We ran rigid-ion Morse (force field) on ordered Mg0.5Zn0.5O (P-6m2, No. 187) (-2% biaxial strain in the (0001) plane) and found that its energy relative to the unstrained cell is 8.612 meV/atom and its mean in-plane stress, positive in tension is -6.620 GPa. We ran PBEsol on Bi2O2Se (I4/mmm, No. 139) (+2.25% biaxial strain in the (001) plane) and found that its energy relative to the unstrained cell is 10.77 meV/atom and its mean in-plane stress, positive in tension is 4.221 GPa. We ran r²SCAN on ceria (CeO2) (Fm-3m) (+2% biaxial strain in the (001) plane, other dimensions held) (remark: without LO-TO splitting) and found that its highest zone-center phonon is 429 cm⁻¹. As measured, unstrained CeO2 (cubic fluorite, Fm-3m) has a highest zone-centre phonon of 462 cm⁻¹ (powder, Raman spectroscopy). We ran PET-OMAD-S (machine-learned potential) on rock-salt SrS (Fm-3m) (+2.4% uniaxial strain along [111]) and found that its mean lattice thermal conductivity at 300 K is 9.715 W/(m K), its lattice thermal conductivity across the c axis at 300 K is 9.741 W/(m K), its lattice thermal conductivity along the c axis at 300 K is 9.664 W/(m K) and its mean lattice thermal conductivity at 300 K with a single isotope of each element is 9.773 W/(m K). When the potassium copper bromide K2CuBr4 (P4/mmm, No. 123) is calculated with LDA, the formation energy is -1.37 eV per atom. When ordered Zr0.75Ti0.25O2 (C222, No. 21) is calculated with PBEsol, the volume is 13.5 Å³ per atom. We ran PBEsol on MgGeO2 (R-3m, No. 166) and found that its elastic constant C13 is 96.36 GPa, its elastic constant C33 is 277.9 GPa, its elastic constant C44 is 54.10 GPa, its Poisson's ratio (Hill average) is 0.300, its longitudinal speed of sound in a polycrystal is 6.819 km/s and its transverse speed of sound in a polycrystal is 3.645 km/s. We ran HSE06+D3(BJ) on antifluorite Mg2Ge (Fm-3m) and found that its theoretical band gap is 0.52 eV. In experiments on it, the band gap is 0.57 eV (0 K, indirect).